DFT results

compound & space group & method & bulk modulus K [GPa] & measured \\
\hline
delafossite copper(I) chromite & - & r2SCAN+U & 170 & bulk modulus 156 GPa (3-layer polytype, powder, synchrotron XRD in diamond anvil cell) \\
V$_{5}$CuO$_{12}$ & C2 & r2SCAN+U & 72 & - \\
Fe$_{15}$Re & Pm$\bar{3}$m & r2SCAN & 172 & - \\
In$_{2}$GeBi$_{2}$ & P$\bar{1}$ & r2SCAN+rVV10 & 43 & - \\
ZrMn2 & P63/mmc & r2SCAN & 85 & bulk modulus 150 GPa (powder, high-pressure X-ray diffraction) \\
InLa$_{3}$O$_{6}$ & Cmc2$_{1}$ & r2SCAN & 119 & - \\
Li$_{2}$BF$_{5}$ & I4$_{1}$/amd & r2SCAN+rVV10 & 56 & - \\
Ru$_{3}$Ho$_{2}$Ge$_{5}$ & Ibam & r2SCAN & 151 & - \\
ZrAg$_{4}$Se$_{4}$ & I$\bar{4}$2m & r2SCAN & 44 & - \\
Cr23C6-type Fe$_{23}$B$_{6}$ & - & r2SCAN & 191 & - \\
triclinic Al$_{11}$Mn$_{4}$ & - & PBEsol & 135 & - \\
MnP-type PdSi & Pnma & r2SCAN & 163 & - \\
Ni$_{4}$Cu$_{3}$LaO$_{12}$ & Im$\bar{3}$ & r2SCAN & 217 & - \\
Al$_{8}$Mn$_{4}$Y & I4/mmm & r2SCAN & 96 & - \\
Zn$_{2}$GdBaGe$_{2}$ & P6$_{3}$/mmc & r2SCAN & 63 & - \\
β-potassium silyl & - & r2SCAN & 14 & - \\
CrF4 & C2/c & r2SCAN+U & 16 & - \\
norrishite (K$_{0.5}$Li$_{0.5}$MnSi$_{2}$O$_{6}$) & - & r2SCAN+U & 77 & - \\
Tl2Ni(H2P2O7)2·2H2O & P-1 & r2SCAN+U+rVV10 & 26 & - \\
Ir$_{4}$Mn & I4/m & PBEsol & 324 & - \\
Cu2MnAl Heusler alloy & Fm-3m & r2SCAN & 131 & bulk modulus 109.9 GPa (300 K, from the elastic constants measured by Michelutti et al.) \\
Na$_{3}$BS$_{3}$ (sodium orthothioborate) & C2/c & r2SCAN & 23 & - \\
Ag2CdSiS4 & Pc & r2SCAN+rVV10 & 63 & - \\
Zr$_{4}$YO$_{9}$ & P1 & r2SCAN & 191 & - \\